First-principles data

formula & symmetry & theory & computed widest gap near the Fermi level [eV] & computed gap between filled and empty levels [eV] & measured \\
\hline
RbCl & R3m & r2SCAN+D4 & 5.433 & 5.433 & RbCl (Fm-3m): band gap 8.5 eV \\
PbN2S2 & P212121 & LDA & 0.823 & 0.823 & - \\